DFT results

Q: What does GGA-PBEsol give for Fe2P-type dimanganese phosphide (P-62m) (on the lattice of Ru2P)?
A: The magnetic moment per atom is 1.6 μ_B/atom.

Q: What does SevenNet-0+D3(BJ) (machine-learned potential) give for rhombohedral BiSb3Te6 (R3m) (-0.5% biaxial strain in the (0001) plane)?
A: The energy difference ΔE with respect to the unstrained lattice is 0.233 meV atom⁻¹ and the average in-plane stress (tensile positive) is -0.241 GPa.

Q: What does GGA-PBE give for orthorhombic Bi2GeSeTe3 (Imm2)?
A: The ΔEf is -0.1 eV atom⁻¹.

Q: What does DFT-LDA give for orthorhombic Mo5Nb (Cmmm)?
A: The cell volume per atom is 15 Å^3/atom.

Q: What does GGA-PBEsol give for monoclinic C3Ge3Si5Ta (Pm)?
A: The cell volume per atom is 15 Å^3/atom.

Experimentally, Cu (Fm-3m) has a volume of 11.50 Å³/atom (diffraction).
Task: estimate the PET-MAD-S 1.6 (machine-learned potential) result for fcc copper.
Answer: cell volume per atom 11 Å^3/atom

Experiment gives ZnGeN2 (Pna21) a = 5.467, b = 6.446, c = 5.191 Å (powder XRD, on the paper's own axes).
Task: estimate the GGA-PBE result for orthorhombic zinc germanium nitride (Pna21) (-1.5% uniaxial strain along [010]).
Answer: unit-cell parameter a 5.538 Å, unit-cell parameter b 6.398 Å, lattice parameter c 5.262 Å, density 5.915 g/cm^3, average nearest-neighbor distance ⟨dNN⟩ 1.913 Å and minimum first-shell distance around Zn 2.036 Å

Task: estimate the GGA-PBE result for hexagonal C2SiTi2W (P63mc).
Answer: density 7.668 g/cm^3, average nearest-neighbor distance ⟨dNN⟩ 2.208 Å, unit-cell parameter a 3.084 Å, lattice parameter c 17.44 Å and average distance from the W site to its 3 nearest neighbors 2.124 Å

Q: What does Tersoff (force field) give for 3C-silicon carbide (F-43m) (-1% biaxial strain in the (001) plane)?
A: The energy difference ΔE with respect to the unstrained lattice is 2.750 meV atom⁻¹ and the average in-plane stress (tensile positive) is -4.298 GPa.

Task: estimate the PET-OMAD-S (machine-learned potential) result for trigonal BGaInP3 (P3m1).
Answer: Voigt–Reuss–Hill shear modulus 41.51 GPa, polycrystalline Young's modulus (Hill) 107.1 GPa, c11 130.3 GPa, c12 55.29 GPa, c13 50.65 GPa and c33 206.3 GPa

Q: What does rev-vdW-DF2 give for cubic perovskite MoO3Pb?
A: The density of states within about 0.4 eV of the Fermi energy is 0.438 states/eV per atom.

Task: estimate the SevenNet-l3i5 (machine-learned potential) result for Pb4SnS4Se (R3m) (-2.4% biaxial strain in the (11-20) plane).
Answer: cell volume per atom 27 Å^3/atom

Q: What does MEAM (force field) give for tetragonal MnNi4 (I4/mmm)?
A: The cell volume per atom is 11 Å^3/atom.

Task: estimate the PBE0 result for Cu4ICl3 (P-43m) (-3% biaxial strain in the (111) plane) (remark: doubtful: the pseudopotential, basis or grid may have caused an error).
Answer: calculated lowest direct bandgap 2.362 eV

Task: estimate the MACE-MPA-0 (machine-learned potential) result for trigonal As5Ga4In4P3 (P3m1).
Answer: cell volume per atom 26 Å^3/atom

Task: estimate the GGA-PBEsol result for tetragonal CuPt2Ti (P4/mmm) (at 16 GPa).
Answer: unit-cell parameter a 3.841 Å, lattice parameter c 3.591 Å, density 15.72 g/cm^3, average nearest-neighbor distance ⟨dNN⟩ 2.629 Å and average distance from the Pt site to its 12 nearest neighbors 2.658 Å